First-principles data

formula & symmetry & case & measured & theory & result \\
\hline
trigonal VMo3N4 & P-3m1, #164 & - & - & GGA-PBEsol & lattice constant a 2.815 angstrom; lattice parameter c 11.07 angstrom \\
trigonal Hg3Zn3STe5 & P3m1, #156 & copper replacing zinc (Cu_Zn) (site 2 of 3), 16.7% Cu & - & r²SCAN & lattice constant a 4.371 angstrom; lattice parameter c 21.77 angstrom; mean dopant-site bond length (CN = 4) 2.607 angstrom; volumetric strain based on volume per atom -1.318 % \\
Al2PSb & P-4m2 & Zn substituting for Al, 1 in 16 & - & GGA-PBEsol & lattice constant a 4.064 angstrom; lattice parameter c 5.900 angstrom; mean dopant-site bond length (CN = 4) 2.496 angstrom; volumetric strain based on volume per atom -0.507 % \\
tetragonal LaRu2P2 & I4/mmm, #139 & barium replacing lanthanum (Ba_La), 1 in 5 & - & r²SCAN & lattice constant a 4.027 angstrom; lattice parameter c 11.22 angstrom; mean dopant-site bond length (CN = 16) 3.392 angstrom; volumetric strain based on volume per atom 2.447 % \\
orthorhombic Cd2ZnS2Se & Imm2, #44 & - & - & GGA-PBE & lattice constant a 4.112 angstrom; b 4.146 angstrom; lattice parameter c 17.73 angstrom \\
rhombohedral PbCdS2 & R-3m, #166 & indium replacing lead (In_Pb), 1 in 7 & - & GGA-PBEsol & lattice constant a 3.986 angstrom; lattice parameter c 19.46 angstrom; mean dopant-site bond length (CN = 6) 2.841 angstrom; volumetric strain based on volume per atom -1.111 % \\
B1 rubidium bromide & - & - & a = 6.89 Å (298 K), density 3.35 g/cm³ (face-centred cubic) & GGA-PBEsol & lattice constant a 6.843 angstrom; density ρ 3.429 g/cm3; mean NN distance 3.421 angstrom; minimum interatomic distance 3.421 angstrom \\
Ti2Ni2Cu2Al9 & P3m1 & - & - & GGA-PBEsol & lattice constant a 4.100 angstrom; lattice parameter c 15.75 angstrom \\
PtBi2 & P31m & Ge substituting for Bi (site 2 of 3), 1 in 18 & - & GGA-PBEsol & lattice constant a 6.553 angstrom; lattice parameter c 6.125 angstrom; mean dopant-site bond length (CN = 3) 2.528 angstrom; volumetric strain based on volume per atom -0.710 % \\
AlCu & - & slab model of the (110) surface, about 8 Å thick & - & GGA-PBEsol & lattice constant a 3.354 angstrom; b 3.949 angstrom; mean NN distance 2.561 angstrom; thickness t measured between outermost atomic centres 6.158 angstrom \\
Ni3Si & Pm-3m & Ga substituting for Si, 1 in 8 & - & GGA-PBE & lattice constant a 3.515 angstrom; mean dopant-site bond length (CN = 12) 2.520 angstrom; volumetric strain based on volume per atom 0.817 % \\
tetragonal MnFe3Ni12 & P4/mmm, #123 & - & - & GGA-PBEsol & lattice constant a 3.495 angstrom; lattice parameter c 13.97 angstrom \\